DFT results

YSnN$_2$ (space group R$\bar{3}$m) was studied in DFT (r2SCAN), where its V/N equals 14.6 A^3/atom.

KLiS (space group P4/nmm) was studied in PET-OMAD-S (machine-learned potential), where its V/N equals 21.0 A^3/atom.

Cd$_2$Sn$_2$As$_2$BiSb (space group C2) was studied in PET-MAD-S 1.6 (machine-learned potential), where its V/N equals 32.1 A^3/atom.

BaSr$_3$Te$_4$ (space group P4/mmm) was studied in DFT-PBEsol, where its V/N equals 37.7 A^3/atom.

B$_2$S$_3$ (boron sulfide) (space group Cmc2$_1$) was studied in DFT-PBEsol, where its V/N equals 13.9 A^3/atom. Measurements on B2S3 (P21/c) find a volume of 20.04 Å³/atom (diffraction).

Within DFT (r2SCAN), Rb3ClI2 (space group P-3m1) is found to have a V/N of 45.3 A^3/atom.

Pb$_5$SSe$_3$Te (space group I4mm) (-2.25% uniaxial strain along [001]) was studied in PET-OMat-S (machine-learned potential), where its V/N equals 30.3 A^3/atom.

TiAu$_2$ (space group I4/mmm) was studied in MACE-MPA-0 (machine-learned potential), where its V/N equals 17.2 A^3/atom. Experimentally, it has a volume of 16.74 Å³/atom (diffraction).

Hf$_2$SnVO$_8$ (space group Cmm2) was studied in PET-OMat-S (machine-learned potential), where its V/N equals 12.1 A^3/atom.

CaMg$_2$P$_2$O$_8$ (space group P$\bar{3}$) was studied in hybrid DFT (HSE06), where its V/N equals 13.5 A^3/atom.

Within PET-OMAD-S (machine-learned potential), Ti2S (space group P63/mmc) is found to have a V/N of 15.5 A^3/atom. In experiments on Ti2S (Pnnm), the volume is 14.72 Å³/atom (diffraction).

HfNi$_2$Si$_2$ (space group I4/mmm) (at 20 GPa) was studied in r2SCAN-L, where its V/N equals 12.3 A^3/atom.